First-principles data

Crystal	Space group	Case	Functional	Computed E_gap [eV]	observed
zinc-blende LiF	-	-	LDA	7.64	LiF (NaCl structure, Fm-3m): band gap 13.6 eV
Ga2AlAs3	P3m1	-	GLLB-SC	1.26	-
ordered GaP0.5As0.5	Cm, no. 8	-1.6% uniaxial strain along [001]	PBEsol	0.86	unstrained GaP0.5As0.5 (alloy, F-43m): band gap 2.0 eV (300 K)
Bi2 Li1 Na1 O6	R3, no. 146	-	PBE	0.57	-